First-principles data

Calculations on Ta3NbN4O4 (Cm) with HSE06@PBE yield a theoretical widest DOS gap near the Fermi level EF of 3.376 eV and a theoretical energy gap between occupied and unoccupied states of 3.376 eV.

Calculations on a B-on-Si substitution (next to 1 C) in CSi3 (R3m) (site fraction 1/21) with DFT (PBE) (remark: doubtful) yield a density of states within about 0.4 eV of the Fermi energy of 0.184 states/eV per atom.

With DFT (PBE), we obtain for a Ti-on-Nb substitution in TaNbO5 (Immm) (site fraction 1/4) an a-axis lattice constant of 3.860 Å, a length of lattice vector b of 7.749 Å, a unit-cell parameter c of 13.11 Å, an average nearest-neighbor distance at the 5-coordinate dopant site of 1.948 Å and a relative change in mean atomic volume of -0.663 %.

Calculations on the (001) surface of fcc Fe (Fm-3m) (3.5 Å film) with MEAM (force field) (remark: not the ground state) yield a surface formation energy of 2.29 J/m2. Experiment gives Fe (γ, Fm-3m) a mean surface energy of 2.1 J/m² (polycrystal).

With SevenNet-l3i5 (machine-learned potential), we obtain for a neutral vacancy on the Si sublattice in alpha-quartz SiO2 (P3121) (O-rich limit, 27-atom supercell) a ΔEf of 7.35 eV.

With PBE+D3(BJ), we obtain for a 2D sheet of Cd2AsI (P3m1) (3 ML) a theoretical bandgap of 0.00 eV.

Calculations on GeCSi6 (Cm) with DFT (PBE) yield an average distance from Ge to its 4 nearest neighbors of 2.327 Å and an average distance from C to its 4 nearest neighbors of 2.059 Å.

With DFT (PBEsol), we obtain for the (100) surface plane of TiGeSi (Fdd2) (3.7 Å slab) a surface formation energy of 1.85 J/m2.

With DFT-LDA, we obtain for a sheet of SiSSe (P3m1) (1 layer) (remark: doubtful) an electron affinity (EA) of 5.30 eV.

Calculations on the (010) surface plane of HfZrNbN3 (Imm2) (8.9 Å slab) with DFT (PBEsol) yield a surface formation energy of 1.67 J/m2.

Calculations on the (11-20) surface plane of NaBeAs (P63/mmc) (3.8 Å slab) with DFT (PBE) yield a surface formation energy of 0.89 J/m2.

Calculations on the (110) surface plane of gray tin (Sn) (film thickness: 9.3 Å, termination: H) with DFT (PBEsol) yield an electron affinity (EA) of 3.98 eV.

Calculations on the (10-10) surface of K2GeF6 (P-3m1) (14.6 Å film) with DFT (PBEsol) yield a valence band maximum below the vacuum level of 7.36 eV.

With DFT (PBEsol), we obtain for YScN2 (P4/mmm) a lowest q = 0 optical phonon frequency ν_opt (minus sign if imaginary) of -166.2 cm^-1.

Calculations on a Cl-on-S substitution (next to 3 Sn) in ZrSn3S8 (R-3m) (site fraction 1/32) with PBE0 yield a theoretical widest DOS gap near the Fermi level EF of 1.252 eV, a theoretical energy gap between occupied and unoccupied states of 0.576 eV, a total spin magnetic moment of the cell of 1 μ_B and a max. atomic spin moment ms of 0.052 μ_B.

With DFT (PBE), we obtain for the (100) surface plane of C38-type MnAlGe (9.6 Å slab) a density of states within about 0.2 eV of the Fermi energy of 0.546 states/eV per atom, a degree of spin polarisation around EF of -13.31 % and a max. atomic spin moment ms of 2.537 μ_B.

With AM05, we obtain for the (100) surface plane of Y2Ni2Al (Immm) (8.3 Å slab) a density of states within about 0.2 eV of the Fermi energy of 0.874 states/eV per atom.

Calculations on a Nb-on-W substitution in IrWO5 (Amm2) (site fraction 1/4) with r2SCAN meta-GGA yield a substitutional energy of -2.03 eV.

Calculations on zincblende Si0.5Ge0.5 with HSE06 hybrid DFT yield a theoretical widest DOS gap near the Fermi level EF of 1.276 eV and a theoretical energy gap between occupied and unoccupied states of 1.276 eV. Experiment gives Si0.5Ge0.5 (alloy, amorphous) an optical gap of 1.45 eV (film, hydrogenated a-Si,Ge:H, about 50 at.% Ge, glow discharge, Tauc plot).

With DFT (PBEsol), we obtain for the (11-20) surface plane of GaAl2PAs2 (P3m1) (5.9 Å slab) a surface formation energy of 0.87 J/m2.

Calculations on SbSeI (Pnma) with SevenNet-0+D3(BJ) (machine-learned potential) yield a volume per atom of 31.1 Å3/atom. In experiments on SbSeI (Pnma), the volume is 31.15 Å³/atom (diffraction).

Calculations on the (0001) surface plane of SnO2 (P3221) (6.4 Å slab) with optB88-vdW (remark: doubtful: this method may have relaxed the cell to another structure than the given one) yield an electron affinity (EA) of 6.10 eV. Experimentally, SnO2 (P42/mnm) has an electron affinity of 4.8 eV.

With DFT-LDA, we obtain for Sc2PbSnO6 (R3) a theoretical widest DOS gap near the Fermi level EF of 2.188 eV and a theoretical energy gap between occupied and unoccupied states of 2.188 eV.

With DFT (PBEsol), we obtain for LiInO2 (R-3m) a volume per atom of 10.9 Å3/atom.

Calculations on a C-on-N substitution (next to 1 In, 4 Sc and 1 Y) in YScInN3 (Imm2) (-1% equibiaxial strain parallel to (100), C doping level 16.7%) with DFT (PBE) yield an a-axis lattice constant of 3.311 Å, a length of lattice vector b of 3.399 Å, a unit-cell parameter c of 14.03 Å, an average nearest-neighbor distance at the 6-coordinate dopant site of 2.362 Å and a relative change in mean atomic volume of 1.191 %.

Calculations on the (010) surface plane of Pb4SnSe5 (R-3m) (8.6 Å slab) with HSE06 hybrid DFT yield a theoretical bandgap of 1.31 eV.

Calculations on the (001) surface plane of pyrite-type IrO2 (12.2 Å slab) with DFT (PBE) yield a theoretical bandgap of 0.00 eV. As measured, bulk IrO2 (rutile, P42/mnm) has a band gap of 0 eV (metallic, no gap).

Calculations on ScGeBiTe4 (R3m) with rev-vdW-DF2 yield an a-axis lattice constant of 4.243 Å, a unit-cell parameter c of 41.15 Å, a density ρ of 6.498 g/cm³, a mean distance to the closest neighbouring atom of 2.957 Å and an average interlayer distance d of 13.72 Å.

Calculations on SnGeO4 (I41md) with MS2 (remark: doubtful: it includes the strain energy of another functional's geometry) yield a ΔEf of -1.71 eV/atom.

Calculations on the (110) surface plane of ordered Ta0.5Nb0.5C (P4/mmm) (6.7 Å slab) with DFT (PBEsol) yield a mean distance to the closest neighbouring atom of 2.153 Å, a vertical distance between the film's topmost and bottommost nuclei of 4.644 Å and a minimum interatomic distance of 2.075 Å.

Calculations on TiIrO4 (Cmmm) with BLYP yield a density of states within about 0.4 eV of the Fermi energy of 0.385 states/eV per atom.

With DFT-LDA, we obtain for the (10-10) surface plane of 2H-ZnSe (3.5 Å slab) an electron affinity (EA) of 3.73 eV. As measured, ZnSe (F-43m) has an electron affinity of 4.09 eV (approximate value).